Simulation summary

Compound; Space group; System; Theory; Remark; Result; experiment
WTiSi; P4/nmm; in the TiVSi lattice; HISS; -; softest optical mode frequency at q = 0 (negative if unstable) 157.9 cm^-1; -
Ag₃Mg; I4/mmm; -; PBEsol; -; electrical resistivity at 300 K 2.8 μΩ·cm; -
BeRbBr₂Cl; Cmc2₁; -; r2SCAN; doubtful; hole eff. mass (directional harmonic avg.) 1.726 m_e; -
Ga₃In₂AsP₄; Imm2; -; PET-OMat-S (machine-learned potential); -; "polycrystalline shear modulus in the Voigt-Reuss-Hill approximation 37.43 GPa; VRH Young's modulus 94.14 GPa; Poisson's ratio (Hill) 0.258; empirically predicted hardness HV 5.651 GPa; polycrystalline P-wave velocity 5.053 km/s; transverse sound velocity vt of the polycrystalline aggregate 2.887 km/s"; -
TiY₂CaO₆; R3; in the CaIn₂TiO₆ lattice; PBEsol; -; ε(0) 17.1; -
ReB₂ (rhenium diboride); R3̄m; (101̄0) biaxial strain, ε = +1.6%; r2SCAN; without LO-TO splitting; highest phonon wavenumber at q = 0 (without LO–TO splitting) 857 cm^-1; -
CdCaSi; P4/nmm; -; HISS+SOC; -; volume 23.3 Å3/atom; -
InPd₂; R3m; -; LDA; -; volume 16.1 Å3/atom; -
Zr₂HfK₃Te₆; Cm; -; MACE-MPA-0 (machine-learned potential); -; "polycrystalline shear modulus in the Voigt-Reuss-Hill approximation 16.34 GPa; VRH Young's modulus 41.89 GPa; ω_max(Γ) of the simulation cell 167.7 cm^-1; mixing enthalpy with respect to R3m KZrTe₂ and R3m KHfTe₂ -1.388 meV per atom; Poisson's ratio (Hill) 0.282; polycrystalline P-wave velocity 3.169 km/s"; -
Zn₄Se₂STe; Cm; -; PET-MAD-S 1.6 (machine-learned potential); -; B0 59 GPa; -
HfAg₂Br₅Cl; Cm; -; r2SCAN+D3(BJ); doubtful; hole eff. mass (directional harmonic avg.) 1.711 m_e; -
Al₃Mn₂Hf₂; P6/mmm; -; HSE06; not the ground state; B0 92 GPa; -
Cu₄CaP₂; R3̄m; -; r2SCAN; without LO-TO splitting; highest phonon wavenumber at q = 0 (without LO–TO splitting) 290 cm^-1; -
Cs2MoOF5; I4mm; -; optB88-vdW; -; magnetic moment per atom 0.11 μB per atom; -
α-Ta2C; P-3m1; -; HSEsol; doubtful; mean Fermi velocity ⟨vF⟩ 4.715 10⁵ m/s; -
KCsAsH; P3m1; -; MACE-MPA-0 (machine-learned potential); -; volume 35.3 Å3/atom; -
Cd5OTe4; I-4m2; -; SevenNet-l3i5 (machine-learned potential); -; volume 31.4 Å3/atom; -
1T-titanium(IV) sulfide; P3̄m1; +2% strain along the [112̄0] axis, no transverse cell relaxation; HSE12s; -; theoretical lowest direct band-gap energy E_dir 1.238 eV; -
SnGaYLa; Amm2; -; r2SCAN; -; "crystallographic density Dx 6.148 g/cc; mean nearest-neighbor separation 3.001 Å; cell parameter a 4.239 Å; unit-cell parameter b 4.609 Å; c 11.51 Å; average Sn-site bond length (2 nearest neighbors) 2.800 Å"; -
AlNi₅; Cmmm; -4.5% strain along the [001] axis, no transverse cell relaxation; MS-B86bl; -; magnetic moment per atom 0.31 μB per atom; -
Ca₄N₂ClI; P6̄m2; 4 GPa; r2SCAN; -; softest optical mode frequency at q = 0 (negative if unstable) 74.85 cm^-1; -
AuScS₂; P3m1; -; PET-MAD-S 1.6 (machine-learned potential); -; formation energy -1.29 eV/atom; -
1T-hafnium disulphide; P3̄m1; +3.6% strain applied along the [11̄00] axis; MS0; -; theoretical energy band gap 1.32 eV; HfS2 (P-3m1): band gap 2.06 eV (an indirect gap, at 20 K, by optical transmittance and thermoreflectance, on a single crystal)
stannite Cu2ZnSiTe4; I-42m; -; HSE06; -; volume 26.8 Å3/atom; -
Ga3AlP2As2; Amm2; -; PBEsol; without LO-TO splitting; highest phonon wavenumber at q = 0 (without LO–TO splitting) 426 cm^-1; -
SnHg3ZnS5; R3m; -; r2SCAN; -; softest optical mode frequency at q = 0 (negative if unstable) -25.04 cm^-1; -
Sn₂CaSrTe₃S; Pm; -; r2SCAN; -; "hole eff. mass (directional harmonic avg.) 0.362 m_e; ω_max(Γ) of the simulation cell 215.6 cm^-1; mixing enthalpy with respect to P2/m SrCaSn₂Te₄ and P2/m SrCaSn₂S₄ 23.99 meV per atom"; -
InAl4Sb5; Imm2; +3% biaxial strain in the (001) plane, other dimensions held; r2SCANh; -; theoretical energy band gap 1.40 eV; -
CaMg2P2; P-3m1; -1.2% uniaxial strain along [0001]; r2SCAN; -; average transverse strain 0.212 %; -
AlW₃Zr₂; R3̄m; -; SevenNet-0 (machine-learned potential); -; volume 18.6 Å3/atom; -
ZnHg₃CdSe₅; Imm2; -; HSE06; -; theoretical energy band gap 0.54 eV; -
HfCdN₂; P3m1; -; HSE06; -; softest optical mode frequency at q = 0 (negative if unstable) 66.65 cm^-1; -